According to hybrid DFT (HSE06), Ca₂SnO₄ in I4/mmm, No. 139 has a crystallographic density Dx of 4.540 g/cm³, an avg. NN distance rNN of 2.064 Å, a unit-cell edge length a of 4.008 Å, a c-axis lattice parameter of 11.97 Å and an average of the 6 shortest interatomic distances from the Sn site of 2.015 Å.

When Mg2SiO4 (Pnma) at ambient pressure is measured, the volume is 10.34 Å³/atom (diffraction). According to PBEsol+D3(BJ), Mg₂SiO₄ in Cmc2₁, No. 36 (at 5 gigapascals) has an average volume per atom of 8.4 Å³/atom.

According to DFT-PBEsol, SrSb₂SnO₆ in R3, No. 146 (+4.5% [0001] uniaxial strain) has a lowest zone-centre optic mode frequency (negative when imaginary) of 55.99 cm⁻¹, an average ε∞ of 4.037, a zero-frequency electronic refractive index (directional average) of 2.009 and an optical birefringence (extraordinary minus ordinary) of -0.049.

At the PET-OMat-S (machine-learned potential) level, Ag₂CdSiSe₄ in Pmn2₁, No. 31 shows a Debye temperature (elastic) of 185.1 K.

According to PET-OMAD-S (machine-learned potential), Pb₂SiGe₃ in Cm, No. 8 has a bulk modulus B0 of 48 GPa.

According to DFT (LDA), Au2AlBSe4 in I-4 (remark: doubtful: the gap is so narrow that the bands may be inverted) has a CBM effective mass of 0.05 m0.

At the hybrid DFT (HSE06) level, HgIn₄Sb₄Se in R3m, No. 160 (in the unit cell of HgIn₄As₄Se) shows a theoretical smallest direct gap of 0.388 eV.

According to PET-MAD-S 1.6+D3(BJ) (machine-learned potential), Cu₂In₂SeSTe₂ in C2, No. 5 has a shear modulus (VRH average) of 20.26 GPa, a Young's modulus (Voigt–Reuss–Hill average) of 54.39 GPa, a highest Γ-point phonon frequency of the simulation cell of 283.9 cm⁻¹, a Hill-averaged Poisson ratio of 0.343, a polycrystalline longitudinal sound velocity of 3.818 km s⁻¹ and a transverse sound velocity vt of the polycrystalline aggregate of 1.869 km s⁻¹.

At the DFT (r2SCAN) level, BaMoBiO₆ in P312, No. 149 (in the unit cell of BaMoSbO₆) shows a theoretical band gap of 0.00 eV.

At the RPA@r²SCAN level, SrCa2N2 in P-3m1 shows a formation energy per atom of -0.72 eV/atom.

According to DFT-PBEsol, Ir₆SiGe in I4̄2m, No. 121 has a polycrystalline longitudinal sound velocity of 5.107 km s⁻¹, a transverse sound velocity vt of the polycrystalline aggregate of 2.592 km s⁻¹ and a Debye temperature (elastic) of 360.1 K.

At the r²SCAN+SOC level, ZrV₂CuN in P4/mmm, No. 123 shows a DOS within ~0.2 eV of EF of 0.620 states/eV per atom.

At the TM level, PbZnSSe in P3m1, No. 156 shows a theoretical smallest direct gap of 1.350 eV.

At the DFT (LDA) level, YPd2Zn in Fm-3m shows an average volume per atom of 16.7 Å³/atom.

At the r²SCAN+rVV10 level, Hf₂ZrSnSe₂S₆ in Cm, No. 8 shows a crystallographic density Dx of 5.380 g/cm³, an avg. NN distance rNN of 2.563 Å, a unit-cell edge length a of 11.99 Å, a lattice parameter b of 7.395 Å, a c-axis lattice parameter of 8.737 Å and a β angle of the conventional unit cell of 133.1 °.

At the DFT (r2SCAN) level, ScVO₄ in P2/c, No. 13 (at 3 gigapascals) shows a static relative permittivity of 32.5.

At the DFT-PBEsol level, Cs₂Au₂HfSe₃S in P1, No. 1 (remark: doubtful) shows an average ε∞ of 6.415 and a zero-frequency electronic refractive index (directional average) of 2.533.

At the hybrid DFT (HSE06) level, Ta₃W₂Mo in P3m1, No. 156 shows a theoretical band gap of 0.00 eV.

At the PET-MAD-S 1.6 (machine-learned potential) level, LaY2In in P4/mmm shows a formation energy per atom of -0.33 eV/atom.

At the PET-OMat-S (machine-learned potential) level, BaGa₂Ge₂ in I4/mmm, No. 139 shows a second-order elastic constant C44 of 10.43 GPa, a Hill-averaged Poisson ratio of 0.383, a polycrystalline longitudinal sound velocity of 3.257 km s⁻¹, a transverse sound velocity vt of the polycrystalline aggregate of 1.419 km s⁻¹ and a Debye temperature (elastic) of 164.7 K.

At the DFT (r2SCAN) level, SiC₃O₈ in C2, No. 5 shows a static relative permittivity of 5.4.

At the DFT-PBEsol level, PbCdS₂ in R3̄m, No. 166 shows a theoretical smallest direct gap of 1.052 eV.

According to DFT-PBEsol, MoAu₂Cu in P4mm, No. 99 has a resistivity–mean free path product in the basal plane of 8.374 10⁻¹⁶ Ω m², a (ρλ)_c of 19.15 10⁻¹⁶ Ω m², a Hill-averaged Poisson ratio of 0.383, a polycrystalline longitudinal sound velocity of 4.189 km s⁻¹, a transverse sound velocity vt of the polycrystalline aggregate of 1.823 km s⁻¹ and a Debye temperature (elastic) of 248.0 K.

When SrZnF4 (I41/a) is measured, the volume is 14.42 Å³/atom (diffraction). According to HISS, scheelite-type SrZnF₄ has an average volume per atom of 14.5 Å³/atom.

At the hybrid DFT (HSE06) level, NbNi₂ in P6/mmm, No. 191 (in the unit cell of MoNi₂) shows a magnetic moment per atom of 0.01 μ_B/atom.

According to optB86b-vdW, Ba₃In₃Ge₂SbO₁₄ in P321, No. 150 (remark: doubtful: it includes the strain energy of another functional's geometry) has a formation energy per atom of -2.21 eV/atom.

According to HSE12, TiZrTaSe₆ in P3m1, No. 156 ((0001) biaxial strain, ε = +0.75%) has a DOS within ~0.2 eV of EF of 0.274 states/eV per atom.

In experiments on FeSi (P213), the Debye temperature is 680 K (single crystal, from elastic constants, from measured low-temperature elastic constants). At the DFT (r2SCAN) level, FeSi in Pm-3m shows a second-order elastic constant C44 of 110.0 GPa, a Hill-averaged Poisson ratio of 0.292, a polycrystalline longitudinal sound velocity of 8.048 km s⁻¹, a transverse sound velocity vt of the polycrystalline aggregate of 4.365 km s⁻¹ and a Debye temperature (elastic) of 669.5 K.

At the mBEEF level, LaPd₄Ag₂ in I4/mmm, No. 139 shows a DOS within ~0.2 eV of EF of 0.400 states/eV per atom.

At the MACE-MPA-0 (machine-learned potential) level, AgMn₂GaTe₄ in I4̄2m, No. 121 (in the unit cell of AgZn₂GaTe₄) shows a lowest zone-centre optic mode frequency (negative when imaginary) of 35.19 cm⁻¹.

At the TPSSh level, InAl₂P₂As in Cm, No. 8 (in the unit cell of InAl₂P₂Sb) shows a theoretical band gap of 2.03 eV.

At the DFT (r2SCAN) level, VRuPdAu in Pmmm, No. 47 (remark: doubtful) shows a crystallographic density Dx of 12.71 g/cm³, an avg. NN distance rNN of 2.695 Å, a unit-cell edge length a of 3.782 Å, a lattice parameter b of 3.840 Å, a c-axis lattice parameter of 4.098 Å and an average of the 12 shortest interatomic distances from the Pd site of 2.764 Å.